rev-vdW-DF2 run on CdI2-type iron(II) bromide in P-3m1, No. 164, 2D sheet, 1 layer finished: average DOS within approximately ±0.2 eV of the Fermi level = 0.940 states/eV per atom, DOS spin polarization near EF = -100 %, highest spin moment of any atom = 3.452 Bohr magnetons
WC run on SrAgSF in P4/nmm, No. 129, Bi_Sr defect, 1 in 8 finished: calculated largest energy gap near the Fermi level = 1.528 eV, calculated HOMO-LUMO gap = 0.000 eV
PET-OMat-S+D3(BJ) (machine-learned potential) run on MgZn4S3Se2 in R3m, No. 160 finished: Hill shear modulus = 26.48 GPa, E_VRH = 70.07 GPa, c11 = 104.4 GPa, c12 = 51.49 GPa, c13 = 40.81 GPa, c33 = 119.8 GPa
DFT-PBEsol run on Ag2Cd in Immm, No. 71, (001) surface plane, 9.0 Å film finished: average DOS within approximately ±0.2 eV of the Fermi level = 0.282 states/eV per atom
DFT-PBEsol run on Mo3CrN4 in P-3m1, No. 164 finished: mean atomic volume = 9 Å^3/atom
HSE06@PBE run on α-PbO2-type germania in Pbcn, No. 60, (100) surface plane, 4.4 Å film finished: valence band maximum below the vacuum level = 9.4 eV
PET-OMAD-S (machine-learned potential) run on Pb2TeS in R-3m, No. 166, (11-20) surface plane, 10.9 Å film finished: surface energy = 0.5 J/m2
DFT-r2SCAN run on Ge5SiN8 in Pm, No. 6, neutral V_Ge defect (site 3 of 5), 28-atom cell finished: calculated HOMO-LUMO gap = 0.537 eV
DFT-PBE run on HfTi2N3 in I4/mmm, No. 139, (110) surface plane, 6.5 Å film finished: average DOS within approximately ±0.2 eV of the Fermi level = 0.373 states/eV per atom
DFT-PBEsol run on eta-AuSn4 in Ccce, (110) surface, 5.8 Å film (remark: doubtful: it includes the strain energy of another functional's geometry) finished: surface energy = 0.5 J/m2
PET-OMAD-S (machine-learned potential) run on Ge2N2O in Cmc21, No. 36 finished: mean atomic volume = 14 Å^3/atom [experiment: volume 13.68 Å³/atom (diffraction)]
DFT-PBE run on Ta2MoCo in Fm-3m, (110) surface, 8.9 Å film finished: magnetic moment per atom = 0.1 μB per atom
DFT-PBEsol run on HfZrN2 in C2/m, No. 12, (010) surface plane, 4.8 Å film finished: average DOS within approximately ±0.2 eV of the Fermi level = 0.618 states/eV per atom
HSE06@PBE run on ZnO in P42/mnm, (100) surface, 8.4 Å film finished: valence band maximum below the vacuum level = 7.2 eV [experiment: ZnO (P63mc): ionisation energy 7.82 eV (photothreshold)]
PBE+D3(BJ) run on WSSe in P3m1, No. 156, 2D sheet, 2 layers finished: electron effective mass = 0.57 m_e
PBE+D3(BJ) run on SbVC2 in R3m, No. 160, 2D sheet, 1 layer finished: cleaving energy = 0.4 J/m2
DFT-r2SCAN run on SrPd3O4 in Pm-3n, No. 223, P_O defect, 1 in 16 finished: lattice parameter a = 5.919 Å, mean dopant–neighbour distance over the 3 closest atoms = 2.159 Å, relative variation of the volume per atom = 3.434 %
DFT-PBEsol run on Co3NiSi8 in P-1, No. 2, As_Si defect (next to 2 Co and 2 Ni), 1 in 24 finished: average DOS within approximately ±0.4 eV of the Fermi level = 0.251 states/eV per atom
DFT-PBE run on ScGaN2 in P3m1 finished: mean atomic volume = 13 Å^3/atom
SevenNet-0 (machine-learned potential) run on NbW3Te6S2, 2D sheet finished: ΔE_mix vs. isostructural 2D W2Te3S and 2D Nb2Te3S = 4.357 meV/atom
MACE-MPA-0 (machine-learned potential) run on GeSi3O8 in P-4, No. 81, neutral V_Si defect (site 2 of 2), 24-atom cell, from the pure elements finished: E_form = 16.2 eV
WC run on NiAs-type chromium antimonide in P63/mmc, No. 194 finished: average DOS within approximately ±0.2 eV of the Fermi level = 0.584 states/eV per atom, mean Fermi speed = 4.495 10⁵ m/s, DOS spin polarization near EF = 24.61 %, highest spin moment of any atom = 2.601 Bohr magnetons [experiment: ordered moment 2.7 μB (B8_1 (NiAs type), for Cr, given as 2S, below Neel point, neutron diffraction)]
PBE0@PBE run on W4Se7Te in Cm, No. 8, neutral V_Se defect (site 3 of 7), 24-atom cell finished: calculated largest energy gap near the Fermi level = 1.637 eV, calculated HOMO-LUMO gap = 1.637 eV
LDA (VWN) run on PbMgSeTe in R3m, Au substituting for Mg, 25% Au finished: calculated HOMO-LUMO gap = 0.000 eV
DFT-PBEsol run on lithium iron(III) oxide (LiFeO2) in R-3m, No. 166 finished: mean atomic volume = 8 Å^3/atom
HSE06@PBE run on cristobalite-type boron arsenate, neutral V_O defect, 30-atom cell finished: calculated largest energy gap near the Fermi level = 4.647 eV, calculated HOMO-LUMO gap = 4.647 eV
PET-OMat-S (machine-learned potential) run on InAlGa3Sb5 in Pm, No. 6 finished: mean atomic volume = 31 Å^3/atom
DFT-PBE run on PtNiSi2 in P4mm, (110) surface, 6.9 Å film (remark: doubtful) finished: average DOS within approximately ±0.2 eV of the Fermi level = 0.255 states/eV per atom
PBE0 run on hafnium titanate (HfTiO4) in P21212, No. 18, neutral V_Hf defect, 24-atom cell (remark: doubtful) finished: calculated largest energy gap near the Fermi level = 2.586 eV [experiment: HfTiO4 (orthorhombic, Pbcn): optical gap 3.42 eV (film, annealed, indirect allowed transition, XPS Hf:Ti 0.38:0.62, optical absorption)]
DFT-PBEsol run on Sn2CGe in P63mc, No. 186, (10-10) surface plane, 13.5 Å film (remark: doubtful) finished: average DOS within approximately ±0.2 eV of the Fermi level = 0.477 states/eV per atom
PBE+D3(BJ) run on PtAsBr in P3m1, No. 156, 2D sheet, 4 layers (remark: doubtful) finished: work function Φ = 5.3 eV
DFT (LDA) run on SnPtS2Se2 in C2/m, sheet, 1 layer finished: calculated Eg^dir = 1.451 eV